GaV4S8 [F-43m] by optB88-vdW → mean atomic volume 17.7 Å3/atom; vs expt.: volume = 17.34 Å³/atom (diffraction)
tetragonal MgH2 by r2SCANh → mean atomic volume 10.0 Å3/atom; vs expt.: volume = 10.27 Å³/atom (diffraction)
rock-salt LaP by AM05 → mean atomic volume 26.8 Å3/atom; vs expt.: volume = 27.34 Å³/atom (diffraction)
gallium fluoride GaF3 [R-3c, No. 167] by PBE → mean atomic volume 12.6 Å3/atom; vs expt.: volume = 11.77 Å³/atom (293 K, diffraction)